Simulation summary

Crystal, Space group, Case, Method, Remark, Result, measured
ordered Hg0.5Zn0.5Te, "P3m1, trigonal", -, DFT (LDA), -, softest optical mode frequency at q = 0 (negative if unstable) 27.13 1/cm, -
NbP2O6, "Pbca, orthorhombic", -, SevenNet-l3i5 (machine-learned potential), without LO-TO splitting, top zone-centre optical mode 991 1/cm, -
tantalum(III) nitride (TaN), "P63/mmc, hexagonal", -, DFT-PBE, -, D(E) averaged from about 0.2 eV below to about 0.2 eV above EF 0.260 states/eV per atom, -
Co3PtSi4, "R3, rhombohedral", -, DFT-PBEsol, -, D(E) averaged from about 0.2 eV below to about 0.2 eV above EF 0.427 states/eV per atom, -
SnZrO3, "Pm-3m, cubic", -, MACE-MPA-0 (machine-learned potential), -, polycrystalline longitudinal sound velocity 6.364 km s⁻¹; transverse wave speed cT in a polycrystalline solid 3.155 km s⁻¹; θD from the mean sound velocity 430.5 K, -
Hg2SeTe, Pmc21, -, DFT-PBE, doubtful: it includes the strain energy of another functional's geometry, heat of formation -0.16 eV per atom, -
half-Heusler niobium iron antimonide, -, -, DFT-PBEsol, -, Hill-averaged shear modulus GH 88.51 GPa; polycrystalline Young's modulus (Hill) 228.8 GPa; c11 341.1 GPa; c12 105.5 GPa; c44 73.01 GPa, -
KLiMoCl6, "F-43m, cubic", -, DFT-PBEsol, -, heat of formation -1.29 eV per atom, -
Sc2AgTiN4, "P-6m2, hexagonal", (0001) plane strained biaxially by -0.5%, DFT-PBEsol, -, atomic volume 12.7 Å3/atom, -
CdMn2ZnSe4, "Pm, monoclinic", -, DFT-PBEsol, not the ground state, calculated E_gap 0.00 eV, -
B4N3Sb, Pmm2, -, PBE+D3(BJ), -, heat of formation 0.12 eV per atom, -
MgY, "P-6m2, hexagonal", -, PET-OMat-S (machine-learned potential), -, Hill-averaged shear modulus GH 15.39 GPa; polycrystalline Young's modulus (Hill) 40.41 GPa; total energy with respect to the CsCl structure type 143.0 meV/atom; Hill-averaged Poisson ratio 0.313; polycrystalline longitudinal sound velocity 4.139 km s⁻¹; transverse wave speed cT in a polycrystalline solid 2.159 km s⁻¹, MgY (Pm-3m): shear modulus = 26.8 GPa (Voigt average from measured stiffnesses)
ordered CdSe0.5Te0.5, "R3m, rhombohedral", cell parameters taken from Hg2SeTe, DFT-PBE, -, softest optical mode frequency at q = 0 (negative if unstable) 33.80 1/cm, -
molybdenum(IV) telluride (MoTe2), -, "free-standing 2D crystal, +2.4% in-plane biaxial strain", DFT-PBE, without LO-TO splitting, top zone-centre optical mode 281 1/cm, -
TaMo2GeSi5, Cm, -, MACE-MPA-0 (machine-learned potential), -, bulk elastic modulus 219 GPa, -
Hg2SSe, Cm, -, DFT-PBEsol, -, atomic volume 27.3 Å3/atom, -
WMoSe4, P-6m2, -, r2SCAN+D3(BJ)-ATM, -, softest optical mode frequency at q = 0 (negative if unstable) 22.04 1/cm; mean high-frequency relative permittivity 12.20; n∞ (orientational average) 3.493, -
YSc2InN4, I-4m2, -, PET-OMat-S (machine-learned potential), without LO-TO splitting, top zone-centre optical mode 496 1/cm, -
fluorite-type PtIn2, -, -, DFT-PBEsol, -, D(E) averaged from about 0.2 eV below to about 0.2 eV above EF 0.376 states/eV per atom; average vF 11.50 10⁵ m/s; Hill-averaged shear modulus GH 30.66 GPa; polycrystalline Young's modulus (Hill) 84.14 GPa; c11 147.0 GPa; c12 91.18 GPa, -
Sn2GeS3, "P-3m1, trigonal", -, DFT-PBEsol, -, bulk elastic modulus 65 GPa, -
Si6C5, "C2/m, monoclinic", -, DFT-PBE, -, D(E) averaged from about 0.4 eV below to about 0.4 eV above EF 0.235 states/eV per atom, -
cubic germanium(II) telluride, "Fm-3m, cubic", -, DFT-PBEsol, -, atomic volume 25.7 Å3/atom, volume = 26.81 Å³/atom (diffraction)
Bi3GaSe3Te3, -, "free-standing 2D crystal, cell parameters taken from Bi3SbSe3Te3", DFT-r2SCAN, -, ionization potential (IP) 5.77 eV, -
Ga3PAsSb, Imm2, -, DFT-r2SCAN, -, atomic volume 23.8 Å3/atom, -
LaMnFeGe2, "I-4m2, tetragonal", "ε_[110] = +4.5%, uniaxial", RPBE, -, net magnetization 0.91 μB per atom, -
Zn3In2S6, "P3m1, trigonal", "ε_[1-100] = +2.25%, uniaxial", r2SCAN+D3(BJ), -, atomic volume 21.4 Å3/atom, unstrained Zn3In2S6 (P3m1): volume = 22.29 Å³/atom (diffraction)
In3PAsSb, "Cm, monoclinic", (100) plane strained biaxially by -1.2%, DFT-PBEsol, -, largest Sb–ligand distance in the first coordination shell 2.798 Å; strain along the (100) plane normal 0.897 %, -
Pb2ZrNbO6, "P4/mmm, tetragonal", -, DFT-PBE, -, D(E) averaged from about 0.2 eV below to about 0.2 eV above EF 0.360 states/eV per atom, -
cadmium monosulfide (CdS), "P63mc, hexagonal", cell parameters taken from CdSe, HSE06@PBE, -, calculated lowest direct bandgap 1.755 eV, unstrained CdS (P63mc): band gap = 2.4 eV (bulk)
sodium manganese(III) oxide (NaMnO2), "C2/m, monoclinic", cell parameters taken from NaNiO2, DFT-PBEsol, -, net magnetization 1.00 μB per atom, -
ordered W0.875Mo0.125, "P-4m2, tetragonal", "under uniaxial strain of +1.6% in the [001] direction, other dimensions fixed", DFT-PBE, -, nearest-neighbor distance averaged over all atoms 2.625 Å; minimum first-shell distance around W 2.542 Å; largest W–ligand distance in the first coordination shell 3.147 Å, -
Ge2Sb2S5, Cm, -, DFT (LDA), doubtful: it includes the strain energy of another functional's geometry, heat of formation -0.29 eV per atom, -